We ran DFT (r2SCAN) on RbPF6 in R-3 (remark: doubtful: two programs disagree under PBEsol) and found that its a-axis length is 7.303 Å.

When Gd4CdCoS8 in F-43m, cubic is calculated with PBE+U, the a-axis length is 11.23 Å.

We ran DFT (PBE) on CNTaZr in P3m1 (-1.5% biaxial strain in the (0001) plane) and found that its a-axis length is 3.095 Å, its unit-cell edge length c is 5.517 Å, its volumetric mass density is 10.82 g/cm^3, its mean nearest-neighbour distance is 2.228 Å, its min. Zr–1NN distance is 2.272 Å and its longest Zr–X distance (X = first-shell neighbor) is 2.317 Å.

When BaMg$_{2}$Pb$_{2}$ intermetallic in P4/nmm is calculated with DFT (PBEsol), the a-axis length is 4.935 Å, the unit-cell edge length c is 12.22 Å, the volumetric mass density is 6.699 g/cm^3, the mean nearest-neighbour distance is 3.065 Å, the min. Ba–1NN distance is 3.756 Å and the longest Ba–X distance (X = first-shell neighbor) is 3.941 Å. Measurements on it find a = 5, c = 12.11 Å (CaBe2Ge2 type, X-ray diffraction) and a density of 6.5 g/cm³ (CaBe2Ge2 type, measured density).

We ran DFT (PBE) on Ag$_{3}$Zn intermetallic in Pm$\bar{3}$m and found that its a-axis length is 4.088 Å, its volumetric mass density is 9.456 g/cm^3 and its mean nearest-neighbour distance is 2.890 Å.

When SrSnN$_{2}$ (strontium tin nitride) in P4/nmm (at 20 GPa) is calculated with DFT (r2SCAN), the a-axis length is 3.824 Å, the unit-cell edge length c is 7.957 Å, the volumetric mass density is 6.690 g/cm^3 and the mean nearest-neighbour distance is 2.089 Å.

We ran DFT (PBEsol) on brookite TiO2 in Pbca and found that its a-axis length is 5.127 Å, its cell length b is 9.186 Å, its unit-cell edge length c is 5.450 Å, its volumetric mass density is 4.133 g/cm^3, its mean nearest-neighbour distance is 1.883 Å and its min. O–1NN distance is 1.865 Å. When TiO2 (Pbca) is measured, a = 5.145, b = 9.184, c = 5.447 Å (diffraction, on the paper's own axes) and the density is 4.1 g/cm³ (brookite, specific gravity).

We ran DFT (PBE) on Nb2AsP in Imm2 (+2% biaxial strain in the (001) plane) and found that its a-axis length is 3.453 Å, its cell length b is 3.502 Å, its unit-cell edge length c is 11.40 Å, its volumetric mass density is 7.031 g/cm^3, its mean nearest-neighbour distance is 2.588 Å and its min. Nb–1NN distance is 2.551 Å.

We ran DFT (PBEsol) on β′-AgMg (+0.75% biaxial strain in the (111) plane) and found that its a-axis length is 3.297 Å, its volumetric mass density is 6.127 g/cm^3, its mean nearest-neighbour distance is 2.836 Å, its min. Mg–1NN distance is 2.836 Å, its longest Mg–X distance (X = first-shell neighbor) is 2.861 Å and its strain along the (111) plane normal is -0.264 %. In the lab, unstrained AgMg (CsCl type (B2), Pm-3m) shows a = 3.287 Å. In the lab, unstrained AgMg (beta', Pm-3m) shows a density of 6.013 g/cm³ (single crystal, 350 K).

When TiNb2CN2 in P3m1 is calculated with DFT (r2SCAN), the a-axis length is 3.083 Å, the unit-cell edge length c is 7.684 Å, the volumetric mass density is 7.185 g/cm^3 and the mean nearest-neighbour distance is 2.178 Å.

We ran DFT (PBE) on GeO$_{8}$Si$_{2}$Sn in P1 (+1% biaxial strain in the (001) plane) and found that its a-axis length is 5.198 Å, its cell length b is 5.209 Å, its unit-cell edge length c is 7.397 Å, its volumetric mass density is 3.113 g/cm^3, its mean nearest-neighbour distance is 1.691 Å and its min. Sn–1NN distance is 1.954 Å.

We ran PBE+D3(BJ) on W$_{2}$MoTaSe$_{8}$ (tungsten molybdenum tantalum selenide) in P3m1 (at 4 GPa) and found that its a-axis length is 3.271 Å, its unit-cell edge length c is 24.51 Å, its volumetric mass density is 9.335 g/cm^3, its mean nearest-neighbour distance is 2.531 Å and its average nearest-neighbor distance at the 6-coordinate Ta site is 2.557 Å.

When TaNb$_{2}$Mn$_{3}$Co$_{6}$ intermetallic in P6$_{3}$mc is calculated with DFT (PBE), the a-axis length is 4.696 Å and the unit-cell edge length c is 15.69 Å.

We ran DFT (PBE) on ZrSi2O6 in C222 (+4.5% biaxial strain in the (010) plane) and found that its a-axis length is 5.447 Å, its cell length b is 9.423 Å, its unit-cell edge length c is 6.312 Å, its volumetric mass density is 2.495 g/cm^3, its mean nearest-neighbour distance is 1.683 Å and its min. O–1NN distance is 1.642 Å.

We ran DFT (PBEsol) on Ta$_{2}$CoNiSi$_{2}$ (tantalum cobalt nickel silicide) in R3m and found that its a-axis length is 3.953 Å, its unit-cell edge length c is 19.39 Å, its volumetric mass density is 10.17 g/cm^3, its mean nearest-neighbour distance is 2.409 Å, its min. Ta–1NN distance is 2.394 Å and its longest Ta–X distance (X = first-shell neighbor) is 2.439 Å.

We ran rev-vdW-DF2 on WMo3S3Te5 in Pm (+1.6% biaxial strain in the (001) plane) and found that its a-axis length is 5.923 Å, its cell length b is 3.447 Å, its unit-cell edge length c is 13.83 Å, its volumetric mass density is 7.095 g/cm^3, its mean nearest-neighbour distance is 2.552 Å and its min. Mo–1NN distance is 2.430 Å.